Task: estimate the MACE-MPA-0+D3(BJ) (machine-learned potential) result for SnPtS4 (P-3m1).
Answer: Hill shear modulus 22.39 GPa, E_Hill 58.14 GPa, c11 154.3 GPa, c12 57.09 GPa, c13 22.45 GPa and c33 37.06 GPa

Task: estimate the r2SCAN result for Nb2O5 (Pmmn).
Answer: Hill shear modulus 55.84 GPa, E_Hill 150.0 GPa, ν_H 0.344, v_L (polycrystal) 7.218 km s⁻¹ and speed of sound (shear waves, polycrystal) 3.525 km s⁻¹
In experiments on Nb2O5 (P2/m), the shear modulus is 58.5 GPa (polycrystal, 295 K, sonic resonance) and the Poisson's ratio is 0.32 (polycrystal, 295 K, sonic resonance). In experiments on Nb2O5 (phase not stated), the Young's modulus is 180 GPa (298 K).

Task: estimate the MACE-MPA-0 (machine-learned potential) result for Mg2Pt3Zn (R-3m).
Answer: Hill shear modulus 49.23 GPa, E_Hill 130.6 GPa, c11 203.2 GPa, c12 81.37 GPa, c13 83.05 GPa and c33 232.0 GPa

Task: estimate the PET-OMat-S+D3(BJ) (machine-learned potential) result for ordered W0.25Mo0.75S2 (Imm2).
Answer: Hill shear modulus 36.68 GPa, E_Hill 91.23 GPa and ν_H 0.243